First-principles data

Compound  Symmetry  System  expt.  Functional  Remark  Result
yttrium manganese iridium germanide YMnIrGe2  F222, #22  -  -  PBEsol+DMFT  -  long-time d-shell moment in the paramagnet (maximum over sites) 2.970 μ_B; instantaneous d-shell moment (maximum over sites) 3.247 μ_B
ramsdellite titanium dioxide  Pnma, #62  at a pressure of 10 GPa  TiO2 (Pnma) at ambient pressure: volume 11.43 Å³/atom (diffraction)  GFN1-xTB (tight binding)  -  average volume per atom 9.1 Å³ per atom
Sc3AlO6  P-3m1  -  -  SevenNet-l3i5 (machine-learned potential)  -  average volume per atom 12.0 Å³ per atom
gallium niobate  C2/m, #12  -  GaNbO4 (C2): volume 12.59 Å³/atom (diffraction)  BEEF-vdW  -  average volume per atom 12.9 Å³ per atom
AlB2P2As  Imm2  -0.5% biaxial strain in the (100) plane  -  LC-ωPBE  -  theoretical energy band gap 5.72 eV
Ga2AlBSb4  P3m1, #156  (0001) biaxial strain, ε_∥ = +2%, ε_⊥ = 0  -  OFR2  -  theoretical energy band gap 0.00 eV
Li2CdGeBr6  R3, #146  lattice parameters set to Li2CdSnBr6 values  -  HSE  -  theoretical energy band gap 3.31 eV
NiSn intermetallic  P63/mmc, #194  -  volume 18.18 Å³/atom (diffraction)  r2SCAN+rVV10  -  average volume per atom 16.8 Å³ per atom
LaCuSi3  I4mm  -  -  HSE12s  without LO-TO splitting  highest-frequency Γ mode without LO–TO splitting 367 cm⁻¹
Sn6S5Te  C2/m  on the lattice of Pb6S5Te  -  r²SCAN  -  ⟨d_NN⟩ 2.787 angstrom; mean distance between the tin site and the 6 closest atoms 3.046 angstrom
zinc-blende boron phosphide  -  -1.6% axial strain in the [001] direction  unstrained BP (F-43m): volume 11.77 Å³/atom (diffraction)  r²SCAN  -  average volume per atom 11.5 Å³ per atom
ScHfCo4 intermetallic  F-43m, #216  -  -  PET-OMat-S (machine-learned potential)  -  bulk modulus K 149 GPa
potassium cadmium arsenide K4CdAs2  R-3m, #166  -  -  LDA  -  theoretical smallest valence-to-conduction band gap at the same k-point 0.586 eV
Co2AlGe  P4/mmm  -  -  HSE12s  -  theoretical energy band gap 0.00 eV
SbTeS2  P1, #1  -  -  HISS  -  theoretical energy band gap 1.06 eV
In4Bi  P-3m1  -  -  BEEF-vdW  -  average volume per atom 30.2 Å³ per atom
barium zinc titanium selenide BaZnTiSe4  P4/nbm, #125  -  -  LDA  -  heat of formation -1.23 eV per atom
HfAuCuZn intermetallic  F-43m, #216  -  -  HSE  -  near-Fermi-level density of states (DOS, window half-width ≈ 0.2 eV) 0.266 states/eV per atom; mean Fermi velocity ⟨v_F⟩ 7.003 10⁵ m/s; polycrystalline shear modulus in the Voigt-Reuss-Hill approximation 32.60 GPa; Young's modulus (Voigt–Reuss–Hill average) 90.73 GPa; elastic stiffness coefficient c11 156.8 GPa; elastic stiffness coefficient c12 130.4 GPa
gallium lead bromide Ga2PbBr6  R3, #146  -  -  r2SCAN+D3(BJ)  -  effective mass of electrons 0.52 m_0
sodium gallium selenide NaGaSe2  R-3m, #166  -  -  GGA-PBEsol  -  effective mass of electrons 0.32 m_0
lanthanum manganese zinc nitride La6MnZnN2  I4/mmm, #139  (110) biaxial strain, ε_∥ = +2.4%, ε_⊥ = 0  -  GGA-PBEsol  -  lowest q = 0 optical phonon frequency ν_opt (minus sign if imaginary) 38.37 cm⁻¹
CaAuZn2Sn intermetallic  I4mm, #107  -  -  AM05  -  theoretical energy band gap 0.00 eV
gallium phosphide  P42/mnm, #136  -  GaP (F-43m): longitudinal speed of sound 6.33 km/s, transverse speed of sound 3.75 km/s; GaP (sphalerite, F-43m): Debye temperature 446 K  r²SCAN  -  longitudinal wave velocity of the polycrystalline aggregate 5.937 km s⁻¹; transverse sound velocity v_t of the polycrystalline aggregate 3.284 km s⁻¹; Debye temperature from elastic constants 392.8 K
titanium tantalum niobium carbide Ti2TaNbC4  P2/m, #10  -  -  OFR2  -  heat of formation -0.92 eV per atom
hafnium titanium oxide Hf2Ti2O  P4/mmm, #123  +1% axial strain in the [110] direction  -  PET-OMAD-S (machine-learned potential)  -  lowest q = 0 optical phonon frequency ν_opt (minus sign if imaginary) 124.1 cm⁻¹
silicon phosphide  R-3m, #166  at a pressure of 3 GPa  SiP (Cmc21) at ambient pressure: highest zone-centre phonon 554 cm⁻¹ (polarised Raman)  SevenNet-l3i5+D3(BJ) (machine-learned potential)  without LO-TO splitting  highest-frequency Γ mode without LO–TO splitting 520 cm⁻¹
YFBr2  P63/mmc, #194  -  -  HSE06+D3  -  theoretical energy band gap 5.12 eV
Zr2VMn intermetallic  R-3m, #166  -  -  HSE  -  magnetic moment per atom 0.96 μB per atom
TiMoS3Se  P3m1  -  -  optB88-vdW  -  theoretical energy band gap 0.00 eV
Ta2V3Mn intermetallic  R-3m, #166  -  -  BEEF-vdW  -  average volume per atom 14.6 Å³ per atom
PdAu3Zn4 intermetallic  P4/mmm, #123  -  -  r²SCAN  -  a 3.105 angstrom; cell parameter along the c axis 12.62 angstrom; density 13.09 g/cm^3; ⟨d_NN⟩ 2.691 angstrom
CaLiYIn  F-43m  -  -  MS2  -  near-Fermi-level density of states (DOS, window half-width ≈ 0.2 eV) 0.610 states/eV per atom; mean Fermi velocity ⟨v_F⟩ 3.835 10⁵ m/s